| crystal | symmetry | system | functional | remark | magnetic moment [μB per atom] | experiment |
|---|---|---|---|---|---|---|
| Mo8FeW | P-1 | - | rev-vdW-DF2 | not the ground state | 0.26 | - |
| V<sub>4</sub>FeCo<sub>5</sub>Al<sub>2</sub> | #139 | - | r²SCAN | - | 0.60 | - |
| Mn<sub>2</sub>CoGe | #216 | - | r2SCAN+rVV10 | doubtful: the run may have ended in a false, metastable or unconverged electronic or spin state | 2.20 | saturation moment per atom 0.7475 μB (polycrystal, 5 K, SQUID) |
| Co3Ag2Cu | C2/m | on the lattice of Co3Ag2Al | rev-vdW-DF2 | - | 0.81 | - |
| Ca3MnC4 (calcium manganese carbide) | C2/m | - | r²SCAN | - | 0.30 | - |
| FeRu<sub>3</sub> | #12 | - | HSE06 | not the ground state | 0.56 | - |
| Cs<sub>2</sub>KMoF<sub>6</sub> | #225 | - | mBEEF | - | 0.30 | - |
| ScPtCo<sub>2</sub> | #123 | at 10 GPa | PBEsol+SOC | - | 0.67 | - |
| Cs<sub>2</sub>CoF<sub>6</sub> | #225 | - | WC | - | 0.11 | - |
| Ba<sub>2</sub>OsBiO<sub>6</sub> | #148 | -0.75% uniaxial strain along [1-100] | r²SCAN | not the ground state | 0.30 | - |
| W<sub>2</sub>MoCr | #225 | on the lattice of V2MoCr | PBEsol | - | 0.00 | - |
| YCo<sub>2</sub>Sn | #225 | - | PBEsol+SOC | - | 0.26 | - |
| Er2BiTe | R-3m | at 4.5 GPa | PBEsol+U+SOC | - | 1.27 | - |
| Gd<sub>2</sub>Si<sub>2</sub>O<sub>7</sub> | #12 | - | HSE06 | - | 1.27 | - |
| L12 Mn<sub>3</sub>Pt | #221 | -1.2% uniaxial strain along [110] | LAK | - | 3.05 | - |
| Mn<sub>3</sub>InC | #221 | - | HISS | - | 2.40 | - |
| LaMn2Ge2N | Cmmm | +2% biaxial strain in the (001) plane | LDA | - | 0.00 | - |
| VNi2Si2 | I4/mmm | - | r2SCAN+rVV10 | - | 0.22 | - |
| NiPt<sub>3</sub> | #47 | - | r2SCAN+rVV10 | - | 0.52 | - |
| TiCoGe | #189 | - | r²SCAN | - | 0.18 | - |
| CoSi2 | P4/mmm | - | SCAN | - | 0.17 | - |
| MnIr<sub>2</sub> | #65 | +3.6% uniaxial strain along [010] | r2SCAN+rVV10 | - | 0.93 | - |
| FeGaSi | #216 | on the lattice of FeGaGe | PBEsol | - | 0.00 | - |
| Ti3PtCo2 | P4/mmm | - | MVS | - | 0.30 | - |